Simulation summary

crystal; space group; case; expt.; method; calculated bandgap [eV]
Ga1 Sb1; -; (101̄0) slab, thickness t ≈ 11 Å; -; PBEsol+D3(BJ); 0.46
K2HfCl6; Fm-3m; -; -; GW (G0W0 from PBE); 6.88
Hf1 O8 Ta1 Ti2; C2/m; -; -; DFT-PBEsol; 0.00
P1 Pb1 S1 Y1; -; (110) slab, ≈12-Å-thick layer with the outermost Y substituted by Sc, indices in the ordered crystal's lattice basis; -; DFT-PBE; 0.00
MnFeTe2; P-3m1; (10-10) surface, 3.5 Å film; -; AM05; 0.00
face-centered cubic Au(111) surface; -; 11.8-Å-thick slab; bulk Au (Fm-3m): band gap 0 eV (a metal, no gap); DFT-PBEsol; 0.00
S6 Sn2 Ti1; -; ultrathin sheet; -; rev-vdW-DF2; 0.55
O4 Pb1 Sn3; Pmm2; ultrathin sheet, thickness of 2 layers; -; HSE06@PBE; 1.79
C1 N1 Zr2(101̄0) surface; R3̄m; 5.6-Å-thick slab; -; DFT (LDA); 0.00
Ge3Si; R3m; (11-20) surface, 9.9 Å film, hydrogen-capped; -; MS2; 1.33
rock-salt CsCl; -; -; CsCl (CsCl type, Pm-3m): band gap 8.3 eV (mostly low-temperature values); DFT-PBEsol; 4.90
Cu1 Mg1 Sn1; F4̄3m; -; -; PBE+D3(BJ); 0.00
O3 Sc2; R3̄c; -; O3 Sc2 (Ia-3): band gap 5.9 eV (single crystal); WC; 4.18
Au1 Ni1 Sn8(010) surface; C222; 17.1-Å-thick slab; -; DFT (LDA); 0.00
Nb1 Sc1 Se4; P2/m; -; -; DFT-r2SCAN; 0.00
Al1 Ge1 Na1(100) surface; P4/nmm; 10.4-Å-thick slab; -; DFT-r2SCAN; 0.00
Cl1 Tl1(001) surface; Fm3̄m; 16.3-Å-thick slab; bulk Cl1 Tl1 (Pm-3m): band gap 3.2 eV (single crystal, luminescence excitation spectra); PBE0@PBE; 4.27
ordered CsCl₀.₅Br₀.₅(101̄0) surface; R3̄m; 8.9-Å-thick slab; -; HSE06@PBE; 4.31
MgCdZn2O4; Cm; -; -; PBE+D3(BJ); 0.89
Ge2 S2 Sn1 Te1; P3m1; -; -; GLLB-SC; 0.80
ordered SnS₁.₄Se₀.₆; Cm; -; SnS1.4Se0.6 (alloy, P-3m1): band gap 1.65 eV (300 K, optical absorption); PBE+D3(BJ); 0.86
InCl; Cmcm; (001) surface, 9.0 Å film; -; rSCAN; 2.15
TaNbTe2Se2; -; sheet; -; DFT-PBE; 0.00
CoNiGeSi; P21/m; (010) surface, 4.9 Å film; -; DFT-PBE; 0.00